Calculated properties

| Compound | Symmetry | Case | Theory | Remark | Result | measured |
|---|---|---|---|---|---|---|
| Mn3MoRu2 | P4/mmm | - | r²SCAN | doubtful | D(E) averaged from about 0.2 eV below to about 0.2 eV above E_F 0.723 states/eV per atom; spin polarization near the Fermi level 58.08 %; max. atomic spin moment m_s 3.422 μ_B | - |
| CdGaZr4 | I422 | +1% uniaxial strain along [110] | r2SCAN+SOC | - | D(E) averaged from about 0.2 eV below to about 0.2 eV above E_F 0.968 states/eV per atom; strain energy E_s 0.608 meV per atom; σ (uniaxial, tension positive) 0.992 GPa | - |
| CuGaLaNi | R3m | +3% uniaxial strain along [1-100], other dimensions held | HSE06 | - | D(E) averaged from about 0.2 eV below to about 0.2 eV above E_F 0.616 states/eV per atom; mean Fermi velocity ⟨v_F⟩ 4.458 10⁵ m/s; strain energy E_s 6.948 meV per atom; σ (uniaxial, tension positive) 3.810 GPa | - |
| HfInIrMg | F-43m | - | HSE06 | - | D(E) averaged from about 0.2 eV below to about 0.2 eV above E_F 0.317 states/eV per atom; mean Fermi velocity ⟨v_F⟩ 4.569 10⁵ m/s; arithmetic mean of the Voigt and Reuss shear moduli 35.77 GPa; E_VRH 98.58 GPa; c11 152.9 GPa; c12 125.9 GPa | - |
| Al3AuMg3Si2 | P-62m | - | rVV10 | - | D(E) averaged from about 0.2 eV below to about 0.2 eV above E_F 0.297 states/eV per atom | - |
| Nb2PtTa2 | Cm | - | HSE06 | - | D(E) averaged from about 0.2 eV below to about 0.2 eV above E_F 0.629 states/eV per atom | - |
| ε-Co3N | - | +1.5% uniaxial strain along [0001], other dimensions held | LDA | - | D(E) averaged from about 0.2 eV below to about 0.2 eV above E_F 1.337 states/eV per atom; spin polarization near the Fermi level -41.06 %; max. atomic spin moment m_s 0.800 μ_B | - |
| Cu3Ge2SiY3 | P-62m | - | r²SCAN | - | D(E) averaged from about 0.2 eV below to about 0.2 eV above E_F 0.115 states/eV per atom | - |
| LiMnSb | P4/nmm | - | r²SCAN | not the ground state | D(E) averaged from about 0.2 eV below to about 0.2 eV above E_F 0.262 states/eV per atom; spin polarization near the Fermi level -53.77 %; max. atomic spin moment m_s 4.569 μ_B | - |
| HfTiSi | I4/mmm | - | r2SCAN+SOC | - | D(E) averaged from about 0.2 eV below to about 0.2 eV above E_F 0.827 states/eV per atom | - |
| AuCuY2 | Fm-3m | - | PBEsol | - | D(E) averaged from about 0.2 eV below to about 0.2 eV above E_F 0.564 states/eV per atom; mean Fermi velocity ⟨v_F⟩ 4.366 10⁵ m/s | - |
| Hf2S | P63/mmc | - | HSE06 | doubtful | D(E) averaged from about 0.2 eV below to about 0.2 eV above E_F 0.334 states/eV per atom | - |
| AlB2-type B2Cr | P6/mmm | - | LDA | - | D(E) averaged from about 0.2 eV below to about 0.2 eV above E_F 0.825 states/eV per atom; mean Fermi velocity ⟨v_F⟩ 2.977 10⁵ m/s; max. atomic spin moment m_s 0.000 μ_B; spin polarization near the Fermi level 48.11 % | ordered moment = 0.5 μB (hexagonal C32 (AlB2-type), single crystal, for Cr, neutron scattering) |
| Zr2CO | R-3m | +1% uniaxial strain along [0001], other dimensions held | HISS+SOC | - | D(E) averaged from about 0.2 eV below to about 0.2 eV above E_F 0.214 states/eV per atom; mean Fermi velocity ⟨v_F⟩ 7.664 10⁵ m/s; strain energy E_s 1.469 meV per atom; σ (uniaxial, tension positive) 3.743 GPa | - |
| cubic perovskite BaNbO3 | - | at 10 GPa | SCAN | - | D(E) averaged from about 0.2 eV below to about 0.2 eV above E_F 0.234 states/eV per atom | - |
| LiNi2Si | Fm-3m | - | WC | - | D(E) averaged from about 0.2 eV below to about 0.2 eV above E_F 0.578 states/eV per atom; mean Fermi velocity ⟨v_F⟩ 5.117 10⁵ m/s | - |
| CoLaY | Immm | +1.6% uniaxial strain along [100] | LDA | - | D(E) averaged from about 0.2 eV below to about 0.2 eV above E_F 0.988 states/eV per atom | - |
| As4B3Sb | P-4m2 | - | PBEsol | - | D(E) averaged from about 0.2 eV below to about 0.2 eV above E_F 0.225 states/eV per atom | - |
| MoN2Ta3 | P3m1 | - | PBEsol | - | D(E) averaged from about 0.2 eV below to about 0.2 eV above E_F 0.494 states/eV per atom; arithmetic mean of the Voigt and Reuss shear moduli 116.5 GPa; E_VRH 307.7 GPa; c11 442.5 GPa; c12 145.1 GPa; c13 242.3 GPa | - |
| CaInMg | P4/nmm | at 2 GPa | r2SCAN+SOC | doubtful | D(E) averaged from about 0.2 eV below to about 0.2 eV above E_F 0.355 states/eV per atom | - |
| CaPtNiSi2 | I-4m2 | - | PBEsol | - | D(E) averaged from about 0.2 eV below to about 0.2 eV above E_F 0.569 states/eV per atom; arithmetic mean of the Voigt and Reuss shear moduli 48.68 GPa; E_VRH 129.1 GPa; c11 192.1 GPa; c12 61.72 GPa; c13 100.9 GPa | - |
| Al5N2P2As | R3m | -3% uniaxial strain along [1-100], other dimensions held | HSE06 | - | D(E) averaged from about 0.2 eV below to about 0.2 eV above E_F 0.026 states/eV per atom; strain energy E_s 8.484 meV per atom; σ (uniaxial, tension positive) -5.640 GPa | - |
| PtNiCuAl3 | P4mm | - | HSE06 | - | D(E) averaged from about 0.2 eV below to about 0.2 eV above E_F 0.201 states/eV per atom | - |
| Au5Cu | P4/mmm | - | HSE06 | - | D(E) averaged from about 0.2 eV below to about 0.2 eV above E_F 0.209 states/eV per atom | - |
| B2Re | R-3m | +0.8% biaxial strain in the (10-10) plane | BEEF-vdW | - | D(E) averaged from about 0.2 eV below to about 0.2 eV above E_F 0.308 states/eV per atom; strain energy E_s 2.390 meV per atom; mean in-plane stress (negative in compression) 5.331 GPa | - |
| CN3NbW3 | P3m1 | - | r²SCAN | - | D(E) averaged from about 0.2 eV below to about 0.2 eV above E_F 0.372 states/eV per atom | - |
| PtTi2 | I4/mmm | - | LDA | - | D(E) averaged from about 0.2 eV below to about 0.2 eV above E_F 0.631 states/eV per atom; mean Fermi velocity ⟨v_F⟩ 4.484 10⁵ m/s | - |
| Si2Te3 | R-3m | - | HSE06 | - | D(E) averaged from about 0.2 eV below to about 0.2 eV above E_F 0.391 states/eV per atom | - |
| CHfInSc2 | P4/mmm | - | r²SCAN | - | D(E) averaged from about 0.2 eV below to about 0.2 eV above E_F 0.391 states/eV per atom; direction-averaged ω_p 3.148 eV; ab-plane unscreened plasma frequency 2.990 eV; ħω_p,c 3.444 eV; mean ρ_0 × λ over crystal directions 21.14 10⁻¹⁶ Ω m²; ρ_0λ within the basal plane 23.43 10⁻¹⁶ Ω m² | - |
| Cu2Eu2GeSi | P-6m2 | on the lattice of Ca2Cu2SiGe | PBEsol+SOC | - | D(E) averaged from about 0.2 eV below to about 0.2 eV above E_F 2.100 states/eV per atom; max. atomic spin moment m_s 6.337 μ_B; highest atom-resolved orbital moment m_L in absolute value 0.575 μ_B | - |
| Al2B4Hf3 | R32 | -1.6% uniaxial strain along [1-100] | r²SCAN | - | D(E) averaged from about 0.2 eV below to about 0.2 eV above E_F 0.123 states/eV per atom; strain energy E_s 2.942 meV per atom; σ (uniaxial, tension positive) -4.833 GPa | - |
| CuGePS | R3m | - | LDA (VWN) | - | D(E) averaged from about 0.2 eV below to about 0.2 eV above E_F 0.082 states/eV per atom | - |